Computed values

MnNiS$_{2}$O$_{8}$ (P$\bar{3}$m1, No. 164)
functional: HSE12s
magnetic moment: 0.58 Bohr magnetons per atom

TiNiGe (P$\bar{6}$m2, No. 187), in the TiIrGe lattice
functional: DFT (LDA)
remark: doubtful
magnetic moment: 0.00 Bohr magnetons per atom

YFeNi4 (F-43m)
functional: DFT-r2SCAN
magnetic moment: 0.77 Bohr magnetons per atom
experiment: YFeNi4 (alloy, P6/mmm): saturation moment per atom = 0.6667 μB (4 K, magnetometry up to 21 kOe)

LaFe2Si (P63/mmc)
functional: DFT-PBEsol
magnetic moment: 0.58 Bohr magnetons per atom